{"formula": "CrRuTaTi", "sg": "No. 99", "xc": "r²SCAN", "V/N [Å3/atom]": 14.8}
{"formula": "sodium pyrosulfate", "sg": "No. 2", "xc": "r²SCAN", "V/N [Å3/atom]": 12.7, "measured": "volume 12.47 Å³/atom (diffraction)"}
{"formula": "AcAgMo2O8", "sg": "P-3m1", "xc": "r²SCAN", "V/N [Å3/atom]": 18.6}
{"formula": "(O2)Sb(Cl2)F6", "sg": "P-1", "xc": "r2SCAN+rVV10", "V/N [Å3/atom]": 16.1, "measured": "volume 17.05 Å³/atom (120 K, diffraction)"}
{"formula": "Ag", "sg": "P6/mmm", "xc": "r²SCAN", "V/N [Å3/atom]": 17.7, "measured": "Ag (Fm-3m): volume 16.87 Å³/atom (diffraction)"}
{"formula": "ErInNi", "sg": "No. 189", "xc": "r²SCAN", "V/N [Å3/atom]": 19.4}
{"formula": "AuCs2CuF8", "sg": "No. 71", "xc": "r2SCAN+U", "V/N [Å3/atom]": 17.9}
{"formula": "LaCu2Sn2", "sg": "I4/mmm", "xc": "r²SCAN", "V/N [Å3/atom]": 21.7, "measured": "LaCu2Sn2 (P4/nmm): volume 20.94 Å³/atom (diffraction)"}
{"formula": "InNi2Sm2", "sg": "No. 65", "xc": "r²SCAN", "V/N [Å3/atom]": 21.2}
{"formula": "CdCl6KU", "sg": "No. 163", "xc": "r2SCAN+U", "V/N [Å3/atom]": 32.1}
{"formula": "MnRhPt6", "sg": "P4/mmm", "xc": "r²SCAN", "V/N [Å3/atom]": 15.0}
{"formula": "BaPt2Sn2", "sg": "No. 129", "xc": "r²SCAN", "V/N [Å3/atom]": 24.3}
{"formula": "CoGdOs", "sg": "No. 74", "xc": "r²SCAN", "V/N [Å3/atom]": 17.1}
{"formula": "Al3InLa", "sg": "No. 74", "xc": "r²SCAN", "V/N [Å3/atom]": 22.2}
{"formula": "Ag4LaSc3", "sg": "No. 123", "xc": "r²SCAN", "V/N [Å3/atom]": 21.9}
{"formula": "Ca4Ag3Au2", "sg": "P-3m1", "xc": "r²SCAN", "V/N [Å3/atom]": 23.9}